ScNi₄Cu (space group F4̄3m, #216)
functional: DFT (LDA)
computed band gap: 0.0 eV

Cu₂PtNiAl₄ (space group Imma, #74)
functional: DFT (r2SCAN)
computed band gap: 0.0 eV

C₄H₁₂Pb (space group Pnma, #62)
functional: r²SCAN+D3(BJ)
computed band gap: 4.5 eV

Zr₂IrCo₃Si₄ (space group P4̄m2, #115)
functional: DFT (LDA)
computed band gap: 0.0 eV

Li₂HgSnS₂Te₂ (space group C2, #5), under +3.6% shear between [010] and [001]
functional: DFT (LDA)
computed band gap: 1.0 eV

PbSnBeSe₃ (space group I4mm, #107)
functional: DFT (PBEsol)
computed band gap: 0.0 eV

Hf2Mn (space group I4/mmm)
functional: AM05
computed band gap: 0.0 eV

C₅FeO₅ (space group C2/c, #15), P = 0.5 GPa
functional: DD-PBE0
computed band gap: 6.7 eV

Sr₂SI₂ (space group R3̄m, #166)
functional: DD-RSH-CAM
computed band gap: 5.0 eV

SrLaZn₂Si₂ (space group P3̄m1, #164), (0001)-plane biaxial strain: +2.25%, cell clamped out of plane
functional: hybrid DFT (HSE06)
computed band gap: 0.0 eV

B20 RuGe (space group P2₁3, #198), uniaxial [001] strain of -0.75%
functional: hybrid DFT (HSE06)
remark: doubtful
computed band gap: 0.6 eV
measured: unstrained RuGe (B20 cubic, P213): band gap 0.15 eV (ceramic, electrical resistivity)

ordered GaAs₀.₂Sb₀.₈ (space group I4̄, #82), +1.5% biaxial strain parallel to (110)
functional: mBEEF
computed band gap: 0.0 eV
measured: unstrained GaAs0.2Sb0.8 (alloy, F-43m): band gap 0.68 eV (polycrystal, 300 K, optical)

ordered Sn₀.₅Ge₀.₅O (space group Pc, #7), +1% biaxial strain parallel to (010)
functional: hybrid DFT (HSE06)
computed band gap: 2.4 eV

HI3 (space group P21/m)
functional: r²SCAN+D3(BJ)
computed band gap: 0.8 eV

BaSrRhGe (space group R3m, #160)
functional: optB88-vdW
computed band gap: 0.0 eV

SiH3F (space group P21/c)
functional: HSE06+D3
computed band gap: 7.6 eV

Mg₂LaTaO₆ (space group R3̄, #148), uniaxial [112̄0] strain of +2%
functional: DFT (PBEsol)
computed band gap: 4.1 eV

C₁₁H₂₄Cl₆In₂Te₂ (space group P1̄, #2)
functional: r²SCAN+D3(BJ)
computed band gap: 3.9 eV

AlInPSb (space group Pm, #6)
functional: hybrid DFT (HSE06)
computed band gap: 0.8 eV

RhCo2Ni8 (space group C2/m), -2.4% biaxial strain in the (010) plane
functional: MS-B86bl
computed band gap: 0.0 eV

CdIn₂SiO₆ (space group R3, #146), uniaxial [0001] strain of +1.5%
functional: optB88-vdW
computed band gap: 1.3 eV

ZrGeO₄ (space group P4/nbm, #125), +2% biaxial strain parallel to (001)
functional: hybrid DFT (HSE06)
computed band gap: 5.1 eV

CaLu₂ZrO₆ (space group R3, #146)
functional: GAM
computed band gap: 4.5 eV

In₂NP (space group P3m1, #156)
functional: DFT (r2SCAN)
computed band gap: 0.0 eV